First-principles data

We ran hybrid DFT (HSE06) on the (112̄0) surface of AgCrTe₂ in R3̄m, #166 (slab thickness = 5.9 Å) and found that its net magnetic moment is 0.75 μB per atom.

We ran hybrid DFT (HSE06) on the (110) surface of K₂OsBr₆ in C2/m, #12 (slab thickness = 11.7 Å) and found that its net magnetic moment is 0.22 μB per atom.

We ran r2SCAN+rVV10 on the (101) surface of Sr₃Co₂O₄Cl₂ in I4/mmm, #139 (slab thickness = 3.8 Å) and found that its net magnetic moment is 0.55 μB per atom.

When BaCaCo₅Ge₄ in Cm, #8 is calculated with GAM, the net magnetic moment is 0.16 μB per atom.

We ran hybrid DFT (HSE06) on the (010) surface of σ-Ni2P2O7 in P21/c (4.9 Å film) (remark: not the ground state) and found that its net magnetic moment is 0.36 μB per atom.

When the (001) surface of NaCl-type NdP (slab thickness = 5.8 Å) is calculated with BLYP+U, the net magnetic moment is 1.51 μB per atom.

Measurements on UPTe (I4/mmm) find a saturation moment per atom of 0.4567 μB (5 K, spontaneous moment from easy-axis magnetisation). When UPTe in I4/mmm, #139 is calculated with DFT (PBEsol), the net magnetic moment is 0.50 μB per atom.

We ran DFT (r2SCAN) on the (110) surface of Ir₅CoAl₄ in P4/mmm, #123 (slab thickness = 8.4 Å) and found that its net magnetic moment is 0.30 μB per atom.

We ran DFT (r2SCAN) on TiPtCo₂ in P2₁/m, #11 and found that its net magnetic moment is 0.68 μB per atom.

When Fe₅As in Cmmm, #65 is calculated with r2SCAN+SOC, the net magnetic moment is 2.09 μB per atom.

We ran rVV10 on WMoVSe6 in Cm and found that its net magnetic moment is 0.08 μB per atom.

We ran MS-PBEl on HfVSe₃Te in Cm, #8 and found that its net magnetic moment is 0.22 μB per atom.

We ran DFT (r2SCAN) on the (112̄0) surface of FrOsF₆ in R3̄, #148 (slab thickness = 8.1 Å) and found that its net magnetic moment is 0.38 μB per atom.

We ran DFT (PBEsol) on CsRbCdNiF₆ in F4̄3m, #216 (remark: not the ground state) and found that its net magnetic moment is 0.20 μB per atom.

When spinel MnGa₂O₄ is calculated with hybrid DFT (HSE06) (remark: not the ground state), the net magnetic moment is 0.71 μB per atom.

We ran HISS on the (100) surface of HfCo4As2 in P42/mnm (3.5 Å film) and found that its net magnetic moment is 1.12 μB per atom.

We ran r2SCAN+rVV10 on Mn₄Pt₂CuAg in C222, #21 (remark: not the ground state) and found that its net magnetic moment is 2.13 μB per atom.

We ran DFT (r2SCAN) on the (11-20) surface of Ti2Co3Al2 in R3m (4.1 Å film) (remark: doubtful) and found that its net magnetic moment is 0.41 μB per atom.

When MgMnTeSe in Pmm2, #25 is calculated with WC, the net magnetic moment is 1.25 μB per atom.

We ran r2SCAN+rVV10 on Sc₂ZrTi₃Mn₂P₄ in Cm, #8 (remark: doubtful) and found that its net magnetic moment is 0.34 μB per atom.

We ran PBEsol+SOC on the (101) surface of Mg₂Sc₂Co in I4/mmm, #139 (slab thickness = 12.3 Å) and found that its net magnetic moment is 0.05 μB per atom.

When an ultrathin sheet of HfTi₂VSe₈ in P2/m, #10 (2L) is calculated with DFT (r2SCAN), the net magnetic moment is 0.10 μB per atom.

When an ultrathin sheet of MgNi₃F₈ in R3̄m, #166 (2L) is calculated with OFR2, the net magnetic moment is 0.50 μB per atom.

When the (110) surface of FeCo₂Ni₂ in I4mm, #107 (slab thickness = 3.5 Å) is calculated with DFT (PBEsol), the net magnetic moment is 1.56 μB per atom.